DFT results

In2NAs (space group P3m1), (11-20) surface plane, 7.7 Å film | AM05 | electron affinity: 4.30 eV
Zn4CdSe5 (space group I-4m2), (100) surface plane, 8.1 Å film | PBEsol | calculated smallest direct gap: 1.643 eV [observed: Cd0.2Zn0.8Se (alloy, zincblende, F-43m): band gap 2.37 eV (film, 300 K, spectroscopic ellipsometry)]
AlN (space group Fm-3m), C_{N}, 6.25% C | HSE06 | calculated widest gap near the Fermi level: 5.075 eV | calculated gap between filled and empty levels: 0.000 eV | net spin moment of the cell: 1 μB | largest spin moment on one atom: 0.203 μB [observed: undoped AlN (hexagonal, P63mc): band gap 6.28 eV (0 K)]
ZrBr (space group R-3m), sheet, 1 layer | rev-vdW-DF2 | cleavage energy: 0.31 J/m²
NbO2 (space group I41/a), (110) surface plane, 3.4 Å film | PW91 | work function: 5.09 eV
monoclinic InSe (space group C2/m), sheet, 2 layers | HSE06@PBE | ionization potential: 5.77 eV
GaBP2 (space group R3m), (11-20) surface plane, 5.2 Å film | HSE06@PBE | calculated smallest direct gap: 1.208 eV
NiPtCo (space group Imm2), (100) surface plane, 4.0 Å film | EAM (force field) | surface energy: 2.68 J/m²
InAl2N3 (space group Cmc21), neutral Al_{In}, 48-atom cell, from the pure elements | r2SCAN+D3(BJ) (remark: doubtful: it includes the strain energy of another functional's geometry) | formation energy: -2.20 eV
GdAlO3 (space group C2/m) | MACE-MPA-0 (machine-learned potential) | formation energy: -3.37 eV per atom [observed: GdAlO3 (perovskite, Pnma): formation enthalpy -1785 kJ/mol, or -3.7001 eV/atom (298 K)]
Sn2HfS4Se2 (space group P3m1), neutral V_{Se} (next to 3 Hf), 36-atom cell | PBE (remark: doubtful: the moment doesn't fit the electron count, so bands are partly filled on this k-mesh) | calculated widest gap near the Fermi level: 0.219 eV | calculated gap between filled and empty levels: 0.000 eV
Si2AsP3O14 (space group P1) | PBEsol | hole mass (harmonic mean over directions): 2.401 m_e | energy of mixing from SiP2O7 and SiAs2O7 in the P21/c structure: 8.128 meV/atom
Hg2OI (space group C2/c) | PBE+D3(BJ) | formation energy: -0.40 eV per atom
Ge4SSeTe2 (space group Pm), Cl_{Se}, 1 in 4 | optB88-vdW (remark: doubtful: it includes the strain energy of another functional's geometry) | substitution energy: 0.06 eV
Ge-I, (111) surface plane, 6.6 Å film, hydrogen-capped | r2SCAN (remark: doubtful: it includes the strain energy of another functional's geometry) | surface energy relative to the bulk and H2 molecules: 0.306 J/m²
NbAs2 (space group C2/m), (100) surface, 16.4 Å film | r2SCAN | work function: 4.74 eV